vdW-DF-cx predicts that LaCoGe (P4/nmm, tetragonal) (ferromagnetic configuration) has an average DOS within approximately ±0.4 eV of the Fermi level of 0.782 states/eV per atom, a spin polarisation near the Fermi level of 10.33 % and a largest local magnetic moment (spin contribution) of 0.409 μB.
HSE06+D3 gives C18H10Cl2 (P-1) (at 1 GPa) an atomic volume of 10.0 A^3/atom. As measured, C18H10Cl2 (P-1) at ambient pressure has a volume of 10.80 Å³/atom (293 K, diffraction).
SOGGA predicts that PdNi₅ (C2/m, monoclinic) (ferromagnetic configuration) has an average DOS within approximately ±0.4 eV of the Fermi level of 1.514 states/eV per atom, a spin polarisation near the Fermi level of -64.70 % and a largest local magnetic moment (spin contribution) of 0.675 μB.
SevenNet-0 (machine-learned potential) predicts that Pb2CdS3 (I4/mmm) has a bulk elastic modulus of 41 GPa.
r²SCAN predicts that Nb₂WVO₈ (Cmmm, orthorhombic) (remark: not the ground state) has a heat of formation of -2.58 eV atom⁻¹.
rVV10 gives C₆H₁₀O₆ (C2, monoclinic) (4 GPa) an atomic volume of 7.6 A^3/atom. Experiment gives C6H10O6 (C2) at ambient pressure a volume of 9.23 Å³/atom (296 K, diffraction).
MACE-MPA-0 (machine-learned potential) predicts that Mo₄CrSi₃ (I4/mcm, tetragonal) ((100) in-plane biaxial strain of +0.5%) has an atomic volume of 13.8 A^3/atom.
optB88-vdW predicts that LuBiC3N6 (R3) (+2% biaxial strain in the (0001) plane, other dimensions held) has a calculated Eg (direct) of 2.883 eV.
rVV10 gives C₁₆H₁₀HgN₄S₄ (C2, monoclinic) (3 GPa) an atomic volume of 10.7 A^3/atom. Experimentally, C16H10HgN4S4 (C2) at ambient pressure has a volume of 12.51 Å³/atom (105 K, diffraction).
HSE predicts that BaCaSnBiO₆ (F4̄3m, cubic) (9 GPa) has an average DOS within approximately ±0.2 eV of the Fermi level of 0.091 states/eV per atom.
WC predicts that KBiN₂ (Fd3̄m, cubic) has an average DOS within approximately ±0.2 eV of the Fermi level of 0.881 states/eV per atom.
GGA-PBEsol predicts that NpP (P6₃/mmc, hexagonal) has a magnetic moment per atom of 1.84 μB/atom.
LDA gives LiO₂Br (P4₂/ncm, tetragonal) (+2.4% (001) biaxial strain, out-of-plane dimension fixed) (remark: doubtful: it relaxed to a cell whose proportions differ from the given one's by over 8%) a calculated band gap of 1.21 eV.
MACE-MPA-0 (machine-learned potential) predicts that Mg₅Y₃ (I4/mmm, tetragonal) has a bulk elastic modulus of 42 GPa.
PBE0 gives ordered Cd₀.₂₅Hg₀.₇₅Se (R3m, rhombohedral) a calculated Eg (direct) of 0.526 eV.
SCAN+rVV10 predicts that Fe2ZnGa (I4/mmm) has an average DOS within approximately ±0.4 eV of the Fermi level of 0.402 states/eV per atom and a largest local magnetic moment (spin contribution) of 2.613 μB.
GGA-PBEsol gives NpGa₆ (P4/mmm, tetragonal) a magnetic moment per atom of 0.00 μB/atom.
r2SCAN-L predicts that Ru₄CoPt₃Al₈ (I4/mmm, tetragonal) has an average DOS within approximately ±0.4 eV of the Fermi level of 0.189 states/eV per atom.
HSE gives ordered Zr₀.₅Ti₁.₅B (Cm, monoclinic) an average DOS within approximately ±0.4 eV of the Fermi level of 0.517 states/eV per atom.
r²SCAN gives RbInP (C2/m, monoclinic) a directionally averaged hole effective mass (harmonic mean) of 0.505 m_e, a polycrystalline shear modulus in the Voigt-Reuss-Hill approximation of 19.80 GPa, an E_VRH of 48.45 GPa, a Hill-averaged Poisson ratio of 0.224 and a longitudinal sound velocity vl (polycrystalline) of 3.559 km/s.
PET-OMat-S (machine-learned potential) gives ScPS₂Se₂ (P1, triclinic) a bulk elastic modulus of 23 GPa.
r²SCAN gives Ti₂ZnN (P6₃/mmc, hexagonal) an a-axis lattice constant of 3.009 Å, a cell parameter along the c axis of 13.32 Å, a ρ_calc of 5.569 g cm⁻³, a mean NN distance of 2.255 Å, a shortest Zn–neighbor distance in the first coordination shell of 2.805 Å and a longest Zn–X distance (X = first-shell neighbor) of 3.009 Å.
HSE gives ZrTi₂Pt₃Si₃ (P3m1, trigonal) ((0001) in-plane biaxial strain of +1%) a calculated Eg (direct) of 2.233 eV, a directionally averaged hole effective mass (harmonic mean) of 0.599 m_e, a strain energy Es of 3.398 meV per atom and an avg. in-plane stress (+ = tension) of 3.268 GPa.
GGA-PBEsol predicts that NbRh5 (Cmmm) has an atomic volume of 14.0 A^3/atom.